First-principles data

crystal	space group	system	theory	remark	calculated electronic band gap [eV]	measured
SnPtS4	P2/m	sheet, 4 layers	HSE06@PBE	-	1.7	-
indium arsenide	-	(110) film, approx. thickness 9 Å, N instead of the outermost As	PBE0@PBE	-	0.7	-
2H-tin disulfide	P-3m1	sheet, 1 monolayer	PBE+D3(BJ)	-	1.6	SnS2 (P-3m1): band gap 2.27 eV (monolayer)
Ni	Fm-3m	(111) surface, 18.0 Å film	PBE	-	0.0	bulk Ni (Fm-3m): band gap 0 eV (a metal, no gap)
triclinic NaLi3InVO6	P1	-	PBE+U	-	2.8	-
orthorhombic Hf2ZrTiO8 (hafnium zirconium titanium oxide)	Pmm2	-	HSE06	-	4.9	-
monoclinic Al2GeSiO7	Cm	-	r2SCAN	-	4.6	-
hexagonal intermetallic Rh3Al(0001) surface	P6_3/mmc	6.5 Å slab	r2SCAN	-	0.0	-
monoclinic intermetallic Ni3Cd2Sn2(110) surface	C2/m	11.6 Å slab	PBE	-	0.0	-
w-boron nitride	-	-	WC	-	5.2	BN (phase not stated): band gap 6.4 eV (300 K, indirect)
orthorhombic CdHgZnS3 (cadmium mercury zinc sulfide)	Imm2	(010) face, 4.0 Å slab	PBE0@PBE	-	3.5	-
hexagonal indium monosulfide	P6_3/mmc	sheet, 1 monolayer	r2SCAN	-	2.4	bulk InS (Pnnm): band gap 1.9 eV (single crystal, 300 K, optical measurements)
rhombohedral ordered InP0.5As0.5(11-20) surface	R3m	6.4 Å slab	PW91	-	0.6	-
monoclinic ordered Sb2S1.5Te1.5	Cm	sheet, 1 monolayer	PBE+D3(BJ)	-	0.9	-
orthorhombic strontium zirconate(100) surface	Pnma	8.8 Å slab	PBE	-	3.5	-
orthorhombic palladium monosilicide(100) surface	-	8.3 Å slab	r2SCAN	-	0.0	bulk PdSi (B31, Pnma): band gap 0 eV (a metal, no gap)
Sb4Se3Te3	C2/m	(010) surface, 4.2 Å film	WC	-	1.3	bulk Sb2Se1.5Te1.5 (alloy): optical gap 0.09 eV (optical properties)
W2MoS5Se	Cm	sheet, 1 layer	LDA	-	1.7	-
intermetallic PtAgCuZn	-	(110) film, about 9 Å thick, orientation given in the ordered crystal's axes, with palladium in place of the outermost silver	PBEsol	-	0.0	-
intermetallic MgBi	-	(11-20) film, approx. thickness 9 Å, Pb instead of the outermost Mg	r²SCAN+D3(BJ)	-	0.0	-
alumina	-	(0001) film, approx. thickness 9 Å, Ga instead of the outermost Al	optB88-vdW	-	4.1	-
α-gallium oxide(0001) surface	R-3c	9.0 Å slab	HSE06@PBE	-	4.6	bulk Ga2O3 (α, corundum, R-3c): band gap 5.1 eV
HfMgB4	Immm	-	PBE	-	0.0	-
tin monoxide	-	sheet	r²SCAN+rVV10	doubtful: the cells may differ in a second way, such as a distortion that only some of them made, so their differences needn't come from the stated change	3.1	-
antifluorite dicalcium silicide	-	-	LDA	-	0.4	Ca2Si (Pnma): band gap 0.9 eV (298 K)
Na3BiO4	I-42m	(100) surface, 13.1 Å film	LDA	-	0.7	bulk Na3BiO4 (monoclinic, P2/c): band gap 2.61 eV (powder)
tetragonal BiCuSeO(100) surface	P4/nmm	3.9 Å slab	TPSS	-	0.5	bulk BiCuSeO (ZrSiCuAs type, P4/nmm): band gap 0.82 eV
spinel LiTi2S4	-	-	r2SCAN	-	0.0	-
H2Al2S3O	-	sheet	r²SCAN+D3(BJ)-ATM	-	2.4	-
tetragonal Li2LuCl5 (lithium lutetium chloride)	I4/m	(100) face, 4.0 Å slab	HSE06@PBE	-	3.6	-
1T-TaS2	P-3m1	sheet, 5 layers	r²SCAN+D3(BJ)	-	0.0	-
CaGeSi	R3m	(11-20) surface, 3.9 Å film	PBE+D3(BJ)	doubtful: the gap is so narrow that the bands may be crossed or inverted	0.1	-